First-principles data

Compound; Space group; Case; Method; Calculated bandgap energy [eV]; expt.
Mn2V6Zr; C2/m; -; rVV10; 0.0; -
Al4C5Nb; I4/m; on the lattice of Hf4NbC5; HSE06; 0.0; -
Lu2STe; R-3m; -; PBEsol+U; 0.0; -
CuV2O6; P-1; -2.4% biaxial strain in the (001) plane; r²SCAN; 1.2; -
CuMg2; P-3m1; -; WC; 0.0; CuMg2 (Fddd): band gap = 0 eV (metallic, no gap)
C40H60N2O6; P-1; at 2 GPa; rVV10; 1.2; C40H60N2O6 (P-1): optical gap = 1.91 eV (film, optical absorption)
BiNaO6RuSb; R3; +2.4% biaxial strain in the (0001) plane; r²SCAN; 0.0; -
C4H5N3Se; P-1; -; r2SCAN+D3(BJ); 3.7; -
PbGe2Si5; Pmm2; at 4 GPa; HSE06; 0.3; -
La3O; P6_322; -; r²SCAN; 0.0; -
Ca2CuO4Sr; Cmmm; on the lattice of Ca2CdCuO4; r²SCAN; 0.0; -
NaO5PSn; C2/c; -; LDA; 3.1; -